Task: estimate the DD-RSH-CAM with spin-orbit coupling result for cubic strontium difluoride [Fm-3m, No. 225] (single point on the r2SCAN geometry).
Answer: theoretical band gap 13.03 eV

Q: What does HSE06 with spin-orbit coupling give for monazite-type strontium selenate (single point on the r2SCAN geometry)?
A: The theoretical band gap is 5.97 eV.

Task: estimate the r2SCANh result for As2O5 [P212121].
Answer: theoretical band gap 3.61 eV

Q: What does HISS give for double perovskite Cs2TlAgBr6 (at the r2SCAN+rVV10 geometry)?
A: The theoretical band gap is 0.00 eV.
Measurements on it find a band gap of 0.95 eV.

Q: What does r2SCAN0 give for half-Heusler LaPdBi?
A: The theoretical band gap is 1.10 eV.
Experimentally, it has a band gap of 0.05 eV (polycrystal, thermal activation of resistivity above room temperature).

Task: estimate the G₀W₀@r2SCAN+U result for chalcopyrite manganese germanium diarsenide (single point on the r2SCAN geometry).
Answer: theoretical band gap 1.73 eV

Q: What does SCAN give for rock-salt thulium monoarsenide (remark: 4f levels left out)?
A: The theoretical band gap is 0.00 eV.

Task: estimate the r2SCANh result for orthorhombic aluminium tungstate [Pbcn, No. 60].
Answer: theoretical band gap 5.96 eV

Q: What does QSGW with the vertex give for CsCdAuS2 [Cmme] (on the r2SCAN+rVV10 structure)?
A: The theoretical band gap is 3.94 eV.
Measurements on CsCdAuS2 (phase not stated) find a band gap of 3.0 eV.

Q: What does revPBE give for orthorhombic Th2Se5 [Pbcn, No. 60]?
A: The theoretical band gap is 0.69 eV.

Q: What does DFT (PBE) give for Ba4Ga4SnSe12 [P-421c]?
A: The theoretical band gap is 1.33 eV.
Experimentally, Ba4Ga4SnSe12 (P-421c) has a band gap of 2.16 eV (tetragonal).

Q: What does HSEsol give for tetragonal BaCuSeF [P4/nmm, No. 129]?
A: The theoretical band gap is 2.46 eV.
In the lab, it shows a band gap of 3.0 eV (298 K, bulk sample, undoped).